yttrium orthoscandate [P6_3cm] by HSE06 hybrid DFT -> calculated band gap 4.9 eV; vs measured: YScO3 (amorphous): band gap = 6.0 eV (film)
C16H14INO [P21] by HSE06 hybrid DFT -> calculated band gap 4.2 eV
ordered La3BiTe1.5S0.5 [C2/m] by r²SCAN+rVV10 -> calculated band gap 0.0 eV
SrAl2Te4 [I422] by HSE06 hybrid DFT -> calculated band gap 2.1 eV
NiPdAuIn [F-43m] by HSE06 hybrid DFT -> calculated band gap 0.0 eV
LiCoPtS4 [Imma] by HSE06 hybrid DFT -> calculated band gap 1.6 eV
Ba3Mg2PuO9 [P-3m1] by HSE06 hybrid DFT -> calculated band gap 0.0 eV
jeppeite (potassium hexatitanate) by HSE06 hybrid DFT -> calculated band gap 4.5 eV; vs measured: band gap = 3.5 eV (powder)
InGaRhS4 [Imma] by r2SCAN meta-GGA -> calculated band gap 0.0 eV
C7H5I2O2Re [C2/m] by HSE06 hybrid DFT -> calculated band gap 2.9 eV
RbK2GaI4 [P2/m] by r²SCAN+rVV10 -> calculated band gap 3.5 eV
Fr2AgAmCl6 [Fm-3m] by HSE06 hybrid DFT -> calculated band gap 2.4 eV
NiRh4ZnIn2 [P4/mmm] by HSE06 hybrid DFT -> calculated band gap 0.0 eV
K2TlLaF8 [P2/m] by HSE06 hybrid DFT -> calculated band gap 5.0 eV
CsRbNa2I4 [P2/m] by HSE06 hybrid DFT -> calculated band gap 4.7 eV
cotunnite strontium difluoride by HSE06 hybrid DFT -> calculated band gap 9.4 eV
HfNiAl2 [P4/mmm] by r2SCAN meta-GGA -> calculated band gap 0.0 eV
C8H8Cl2CuN4O8 [C2/c] by r²SCAN+rVV10 -> calculated band gap 1.7 eV
Rb2LaYTe4 [P2/m] by HSE06 hybrid DFT -> calculated band gap 2.1 eV
cubic Ba2BiTaO6 [Fm-3m] by HSE06 hybrid DFT -> calculated band gap 3.7 eV; vs measured: Ba2BiTaO6 (R-3): band gap = 3.2 eV (film, 40 nm, optical absorption)
Hf2Cu3 [I4/mmm] by r2SCAN meta-GGA -> calculated band gap 0.0 eV
Ca6In5Sn [Cmmm] by r2SCAN meta-GGA -> calculated band gap 0.0 eV
Cs2Mg2Te2Se [C2/m] by HSE06 hybrid DFT -> calculated band gap 3.3 eV
PdAu2F8 [C2/m] by HSE06 hybrid DFT -> calculated band gap 1.4 eV